1. CdZnSSe (P3m1): HSE06@PBE calculated band gap 1.44 eV [experiment: Cd0.5Zn0.5S0.5Se0.5 (wurtzite, P63mc): band gap = 2.45 eV (film, 300 K, optical transmission)]
2. RuO2 (Pa-3), (110) surface, 5.1 Å film: PET-OMAD-S (machine-learned potential) surface energy 1.97 J/m2
3. beta-cristobalite SiO₂ (I4̄2d, no. 122), (110) facet, 8.8-Å-thick slab: PBE0@PBE electron affinity 3.49 eV [experiment: SiO2 (amorphous): electron affinity = 0.9 eV (300 K, approximate)]
4. ordered LaCl₁.₅Br₁.₅ (Pm, no. 6), selenium incorporated on the chlorine sublattice (Se_Cl) (next to 4 Br, 4 Cl and 3 La), with 16.7% selenium: PBEsol lattice constant a 7.531 Å, lattice constant b 4.396 Å, lattice constant c 7.830 Å, mean distance from the doped site to its 11 nearest neighbours 3.327 Å, change in volume per atom 1.858 %
5. NbWSe₄ (P6̄m2, no. 187): LDA density of states within about 0.4 eV of the Fermi level 0.420 states/eV per atom
6. Rb (Im-3m), Ba substituting for Rb, 1 in 32: r²SCAN substitution energy 0.57 eV
7. TaNbO₅ (Pmm2, no. 25), hafnium incorporated on the niobium sublattice (Hf_Nb) (site 1 of 2), on 1 of 4 sublattice sites: PBEsol calculated widest gap near the Fermi level 1.987 eV, calculated gap between filled and empty levels 0.000 eV
8. Ag2In2Se3S (C2): SevenNet-0 (machine-learned potential) bulk modulus 44 GPa